Calculated properties

Within r2SCAN, Na₂Li₂TaO₄ in C2/m is found to have a cell volume per atom of 11.7 Å3/atom.

LiVTe₂ in P3̄m1 was studied in PBEsol, where its cell volume per atom equals 21.1 Å3/atom.

TiV₂W in Immm (-3% biaxial strain in the (100) plane) was studied in vdW-DF3-opt2, where its electronic DOS in a window of about ±0.2 eV centered on the Fermi energy equals 1.423 states/eV per atom and its average Fermi velocity equals 2.983 10⁵ m/s.

Within PBEsol, In₂AgSb in Amm2 is found to have an enthalpy of formation of 0.07 eV/atom.

Within rVV10, HgMoO₄ in I4₁/a is found to have a directionally averaged hole effective mass (harmonic mean) of 2.263 mₑ, a G_VRH of 13.79 GPa, an isotropic Young's modulus in the Voigt–Reuss–Hill (VRH) scheme of 39.43 GPa and a νH of 0.429.

In₇As₄Sb₃ in R3 was studied in LDA, where its enthalpy of formation equals -0.16 eV/atom.

RhCo₂Ni in Pmm2 (+0.75% biaxial strain in the (001) plane) was studied in PBEsol, where its longest Co–X distance (X = first-shell neighbor) equals 2.604 Å and its perpendicular strain ε⊥ along the (001) normal equals -0.578 %.

Mg₃Y₃RhCuZn in P6̄2m was studied in PBEsol, where its enthalpy of formation equals -0.38 eV/atom.

Within GFN1-xTB (tight binding), GeC in P3m1 (remark: doubtful: it relaxed to a cell whose proportions differ from the given one's by over 8%) is found to have a cell volume per atom of 13.2 Å3/atom.

Within LDA, NbMn₄Co in F4̄3m is found to have a magnetic moment per atom of 0.00 Bohr magnetons per atom.

Hf₄MoSi₃C₈ in P3m1 was studied in PBEsol (remark: doubtful), where its unit-cell edge length c equals 22.49 Å.

Cd₃Zn₃SSe₅ in Cm was studied in Stillinger-Weber (force field), where its wavenumber of the lowest-lying optical phonon at the Brillouin zone centre (negative if imaginary) equals 63.91 cm-1.

Within PBEsol, AlB₄P₅ in Imm2 (remark: doubtful: the gap is so narrow that the bands may be inverted) is found to have a directionally averaged hole effective mass (harmonic mean) of 0.340 mₑ.

Within SCAN, Y₂Si₂O₇ in Fd3̄m (-0.5% uniaxial strain along [110]) is found to have a calculated electronic band gap of 5.53 eV.

Within OFR2, Cu₃AsS₄ in Pmm2 is found to have a calculated electronic band gap of 0.00 eV. As measured, Cu3AsS4 (Pmn21) has a band gap of 1.24 eV.

RhCu₂Al₄ in Cmmm (-2% biaxial strain in the (001) plane) was studied in optB86b-vdW, where its calculated electronic band gap equals 0.00 eV.

Within rVV10, C₈H₆Te₂ in P2₁/c is found to have a calculated minimum direct energy gap of 1.755 eV.

Within MS-B86bl, CO2 in Cmce is found to have a threshold energy for strong absorption (10 per micrometer) of 8.329 eV, an optical reflectivity at a wavelength of 589 nm of 4.660 %, a refractive index at a wavelength of 589 nm of 1.551, a k at 589 nm of 0.000, a refractive index at a wavelength of 193 nm of 1.784 and a k at 193 nm of 0.000. In experiments on CO2 (solid, Pa-3), the refractive index is 1.41 (at 589 nm).

Within N12, InCuSe in R-3m is found to have a cell volume per atom of 24.1 Å3/atom. Experimentally, InCuSe (F-43m) has a volume of 16.16 Å³/atom (diffraction).

Within r2SCAN+rVV10, Ti₂NiZn₅ in I4/mmm (-1% biaxial strain in the (110) plane) is found to have a calculated electronic band gap of 0.00 eV.

Within v2-sregTM, EuNi₅ in P6/mmm is found to have a calculated electronic band gap of 0.00 eV.

MnGaGe in P4/nmm (+2.4% biaxial strain in the (001) plane) was studied in PBEsol, where its cell volume per atom equals 14.9 Å3/atom.

Within PBEsol, Ti₄MoIr₃ in I4/mmm (on the lattice of Hf4MoIr3) is found to have a nearest-neighbor distance averaged over all atoms of 2.794 Å and a mean bond length between the Ti site and its 8 nearest neighbours of 2.810 Å.

BaScRhO₆ in P3̄1c (-2% biaxial strain in the (0001) plane) was studied in PBEsol+DMFT, where its long-time d-shell moment in the paramagnet (maximum over sites) equals 0.582 Bohr magnetons and its largest instantaneous d-electron local moment equals 1.653 Bohr magnetons.

Within LDA, Sc₂In₃Al₂N₇ in I4mm (remark: doubtful: it includes the strain energy of another functional's geometry) is found to have an enthalpy of formation of -1.20 eV/atom.

Hg₂Zn₂S₃Te in R3m (+0.5% biaxial strain in the (11-20) plane) was studied in Stillinger-Weber (force field), where its cell volume per atom equals 24.1 Å3/atom.

POCl₃ in Pmn2₁ was studied in r2SCAN+D3(BJ) (remark: doubtful), where its directionally averaged hole effective mass (harmonic mean) equals 2.530 mₑ.

Within HSE06, ZrPd₅Zn in P4/mmm is found to have a cell volume per atom of 16.2 Å3/atom.

Within r2SCAN, Hf3V in Cmcm is found to have a cell volume per atom of 20.0 Å3/atom.

ZrWN₂ in P6̄ was studied in MACE-MPA-0 (machine-learned potential) (remark: without LO-TO splitting), where its highest phonon wavenumber at q = 0 (without LO–TO splitting) equals 470 cm-1.

Within PBEsol, stannite Cu2MnSnS4 in I-42m (+0.5% uniaxial strain along [001]) is found to have a cell volume per atom of 19.6 Å3/atom.

Within rev-vdW-DF2, Ta₂MnS₂Se₄ in P3m1 (spins alternating (10-10) planes) is found to have a magnetic moment per atom of 0.00 Bohr magnetons per atom.